{"formula": "AsBPTl", "sg": "R3m, #160", "case": "at the lattice parameters of InBPAs", "xc": "HSEsol+SOC", "theoretical band-gap energy [eV]": 0.00}
{"formula": "PbSiO3", "sg": "Pm-3m", "xc": "PBE0@PBE", "theoretical band-gap energy [eV]": 3.16}
{"formula": "YBr", "sg": "P-3m1", "xc": "vdW-DF-cx", "theoretical band-gap energy [eV]": 0.00}
{"formula": "Ag2Ba2CS", "sg": "P-6m2, #187", "xc": "r²SCAN", "theoretical band-gap energy [eV]": 0.00}
{"formula": "cotunnite-type barium hydride", "xc": "HSE06@PBE", "theoretical band-gap energy [eV]": 3.67}
{"formula": "Ag4Cu5SbSn2", "sg": "Cm, #8", "xc": "r²SCAN", "theoretical band-gap energy [eV]": 0.00}
{"formula": "pyrite-type magnesium ditelluride", "sg": "Pa-3, #205", "case": "(111) plane strained biaxially by -1.5%", "xc": "revPBE", "theoretical band-gap energy [eV]": 1.09}
{"formula": "2H-SiC", "sg": "P63mc", "xc": "HSE06", "theoretical band-gap energy [eV]": 3.32, "experimental value": "band gap = 3.2 eV (2H)"}
{"formula": "AlAsCuI", "case": "2D slab, biaxially strained in plane by +4.8%", "xc": "PBE+D3(BJ)", "theoretical band-gap energy [eV]": 0.00}
{"formula": "Al2GaInO6", "sg": "R3, #146", "xc": "PBEsol", "theoretical band-gap energy [eV]": 3.23}
{"formula": "Hf3N4O6Zr3", "sg": "Cm, #8", "xc": "HSE06@PBE", "theoretical band-gap energy [eV]": 4.33}
{"formula": "CdHg3S2Te2", "sg": "P4/mmm, #123", "case": "P = 6 GPa", "xc": "LDA", "theoretical band-gap energy [eV]": 0.00}
{"formula": "AlBiO3", "sg": "R3m, #160", "case": "(0001) plane strained biaxially by +2.4%", "xc": "r²SCAN", "theoretical band-gap energy [eV]": 3.09}
{"formula": "AlBIn4N6", "sg": "P3m1, #156", "xc": "HSE06@PBE", "theoretical band-gap energy [eV]": 1.10}
{"formula": "BaBiKO6Ti", "sg": "F-43m, #216", "case": "P = 12 GPa", "xc": "mBJ", "theoretical band-gap energy [eV]": 1.74}
{"formula": "cubic lanthanum trihydride", "case": "uniaxially strained by +0.5% along [110]", "xc": "revPBE", "theoretical band-gap energy [eV]": 0.00, "experimental value": "unstrained LaH3 (Fm-3m): optical gap = 1.87 eV"}
{"formula": "HfTiO4", "sg": "I-4m2", "case": "+2% uniaxial strain along [001]", "xc": "GW (G₀W₀@PBE)", "theoretical band-gap energy [eV]": 4.10, "experimental value": "HfTiO4 (orthorhombic, Pbcn): optical gap = 3.42 eV (film, as deposited, indirect allowed transition, XPS Hf:Ti 0.48:0.52, optical absorption)"}
{"formula": "ReO3-type tungsten trioxide", "case": "(110) plane strained biaxially by +1.6%", "xc": "PBE+rVV10L", "theoretical band-gap energy [eV]": 0.53, "experimental value": "unstrained WO3 (monoclinic, P21/c): band gap = 2.8 eV"}
{"formula": "Al2GaS6Sc", "sg": "R3, #146", "xc": "HSE06", "theoretical band-gap energy [eV]": 2.45}
{"formula": "Ge4Ni2PtRu", "sg": "Pm, #6", "case": "ε_biax = +2.4% in the (001) plane, all other strains zero", "xc": "PBE", "theoretical band-gap energy [eV]": 0.00}
{"formula": "MoS2Se2W", "sg": "P-6m2, #187", "case": "ε_biax = +1% in the (0001) plane, all other strains zero", "xc": "HSE06@PBE", "theoretical band-gap energy [eV]": 0.97, "experimental value": "MoS2Se2W (alloy, P63/mmc): optical gap = 1.74 eV (nanostructure, UV-Vis absorbance)"}
{"formula": "Al5BN3P3", "sg": "Cm, #8", "case": "P = 3 GPa", "xc": "PBE", "theoretical band-gap energy [eV]": 0.00}
{"formula": "ordered ZnS0.5Se0.5", "sg": "P3m1, #156", "xc": "HSE06", "theoretical band-gap energy [eV]": 2.75}
{"formula": "Ba3HfO9Ti2", "sg": "P4mm, #99", "case": "(001) plane strained biaxially by -3.6%", "xc": "HSEsol", "theoretical band-gap energy [eV]": 3.11}